First-principles data

tetragonal barium tritelluride (BaTe3) (space group P-421m); DFT (PBEsol); lowest zone-centre optic mode frequency (negative when imaginary) 10.82 cm^-1
Al2SeS (space group P-6m2), on the lattice of Ga2SeS; PBE+D3(BJ); VRH shear modulus G 21.42 GPa; Young's modulus (Voigt–Reuss–Hill average) 53.45 GPa; elastic constant C11 96.33 GPa; elastic constant C12 25.31 GPa; elastic constant C13 13.01 GPa
rock-salt TiC (space group Fm-3m); DFT (PBE); electronic density of states near the Fermi level (within about 0.2 eV) 0.150 states/eV per atom; VRH shear modulus G 179.4 GPa; Young's modulus (Voigt–Reuss–Hill average) 435.6 GPa; elastic constant C11 519.4 GPa; elastic constant C12 121.4 GPa; elastic constant C44 167.3 GPa; vs measured: shear modulus 188 GPa (isotropic average), Young's modulus 451 GPa (fcc), C11 524.5 GPa (single crystal, 298 K), C12 113 GPa (cubic, single crystal, 298 K), C44 177 GPa (single crystal)
Ta2NbN3 (space group P-6), -2.25% biaxial strain in the (10-10) plane; DFT (PBE); unit cell dimension c 2.856 Å; ρ_calc 12.24 g/cc; nearest-neighbor distance averaged over all atoms 2.072 Å; minimum distance from N to its nearest neighbors 2.026 Å; longest center-to-vertex distance in the N coordination polyhedron 2.171 Å; out-of-plane strain ε⊥ for the (10-10) orientation 1.689 %
γ-ZrH (space group P42/mmc); DFT (PBE); electronic density of states near the Fermi level (within about 0.2 eV) 0.543 states/eV per atom; ⟨vF⟩ 3.532 10⁵ m/s
tetragonal intermetallic Fe6CoPt (space group P4/mmm); DFT (PBEsol); a-axis length 4.045 Å; unit cell dimension c 5.758 Å; ρ_calc 10.38 g/cc; nearest-neighbor distance averaged over all atoms 2.461 Å; minimum distance from Fe to its nearest neighbors 2.438 Å; longest center-to-vertex distance in the Fe coordination polyhedron 3.035 Å
trigonal SrNi2Ge2O8 (space group P-3c1); PBE+U; largest atomic spin magnetic moment 2.120 μ_B
Fe2AsBr (space group P-6m2), no spin; optB88-vdW; electronic density of states near the Fermi level (within about 0.4 eV) 1.531 states/eV per atom
AlBN2 (space group P3m1), at 8 GPa; mBJ (remark: doubtful); electron effective mass m* 0.50 m_0
Ga2B3N3P2 (space group Cm), at 5 GPa; rVV10; theoretical Eg 1.20 eV
monoclinic IrPt3Ni4Si8 (iridium platinum nickel silicide) (space group Pm), +0.8% [100] uniaxial strain; DFT (PBE); theoretical Eg 0.00 eV
tetragonal BaSrZr2O6 (barium strontium zirconium oxide) (space group P4/mmm), ordered P4/mmm structure with 67% unlike-atom pairs; CHGNet 0.3.0+D3(BJ) (machine-learned potential) (remark: doubtful: the cells may differ in a second way, such as a distortion that only some of them made, so their differences needn't come from the stated change); volume per atom 14.8 Å³ per atom
monoclinic MnSb2S4, under biaxial strain of +1.5% in the (001) plane; HSEsol; net magnetization 0.71 μB per atom
ScTeCl, two-dimensional crystal; rSCAN; theoretical direct gap Eg,dir 2.388 eV
cubic K2TaNbO6 (potassium tantalum niobium oxide) (space group Fm-3m); DFT (r2SCAN); ρ_calc 5.828 g/cc; a-axis length 7.993 Å
In2GaSe3 (indium gallium selenide), two-dimensional crystal; WC; conduction band minimum below the vacuum level 4.02 eV
monoclinic AuCuIn2O4 (gold copper indium oxide) (space group C2/m), -0.8% [100] uniaxial strain; DFT (PBEsol) (remark: doubtful: the gap is so narrow that the bands may be inverted); electron effective mass m* 0.61 m_0
monoclinic ordered Ta0.75Nb0.25C (space group C2/m), under biaxial strain of +1% in the (001) plane; DFT (r2SCAN); theoretical Eg 0.00 eV
A15 Nb3Ga (space group Pm-3n); PET-OMAD-S (machine-learned potential); E_form -0.20 eV atom⁻¹
Nb2CN (space group R-3m); DFT (PBEsol); electronic density of states near the Fermi level (within about 0.2 eV) 0.312 states/eV per atom; ⟨vF⟩ 7.239 10⁵ m/s
hexagonal ordered W0.5Mo0.5S2 (space group P-6m2); HSE06@PBE; theoretical direct gap Eg,dir 2.079 eV; vs measured: W0.5Mo0.5S2 (alloy, P63/mmc): smallest direct gap 1.92 eV (80 K, reflectance)
trigonal ordered Ga0.5Al0.5Sb (space group P3m1); PBEsol+D3(BJ); volume per atom 27.9 Å³ per atom
orthorhombic WTiGe2 (tungsten titanium germanide) (space group Pmm2), uniaxial [001] strain of -2.25%, laterally clamped; DFT (PBEsol); electronic density of states near the Fermi level (within about 0.2 eV) 0.400 states/eV per atom; ⟨vF⟩ 6.020 10⁵ m/s; ΔE vs. the undeformed cell 6.344 meV per atom; longitudinal stress in uniaxial tension (+) or compression (−) -5.854 GPa
tetragonal intermetallic Cr3MnGaAl (space group P4mm); DFT (PBE); electronic density of states near the Fermi level (within about 0.2 eV) 0.722 states/eV per atom